Sr2Ni2Si5Ge (Amm2) by r²SCAN => density of states within about 0.2 eV of the Fermi energy 0.296 states/eV per atom
trigonal CdMg2P2 (P3m1) by HSE => theoretical band gap 1.38 eV
WGe5C6 (C222), at 6 GPa by GGA-PBEsol => lowest zone-center optical phonon frequency (negative if imaginary) 133.1 cm^-1
tetragonal Li2O (P42/mnm), +1% biaxial strain in the (001) plane by GGA-PBEsol => unit-cell edge length a 4.331 angstrom, lattice parameter c 3.053 angstrom, mass per unit volume 1.733 g/cm³, ⟨dNN⟩ 1.908 angstrom, shortest bond length from O to its first coordination sphere 1.908 angstrom, first-shell O bond distance (max.) 1.914 angstrom [measured: unstrained Li2O (Fm-3m): density 2.02 g/cm³]
orthorhombic WP2 (Cmc21), -1% biaxial strain in the (001) plane by GGA-PBEsol (remark: without LO-TO splitting) => maximum zone-center phonon frequency (no LO-TO splitting) 544 cm^-1 [measured: unstrained WP2 (Cmc21): highest zone-centre phonon 550 cm⁻¹ (single crystal, Raman scattering)]
ScNbIn (I4mm) by r²SCAN => mass per unit volume 6.715 g/cm³, ⟨dNN⟩ 2.973 angstrom, unit-cell edge length a 3.425 angstrom, lattice parameter c 10.65 angstrom, average nearest-neighbor distance at the 14-coordinate Sc site 3.208 angstrom
α-Ti, +2% uniaxial strain along [0001] by GFN1-xTB (tight binding) => volume per atom 18.4 Å³ per atom [measured: unstrained Ti (P63/mmc): volume 17.66 Å³/atom (diffraction)]
tetragonal Tl2CaGeSe4 (I-42m) by GGA-PBEsol => electron effective mass 0.44 m₀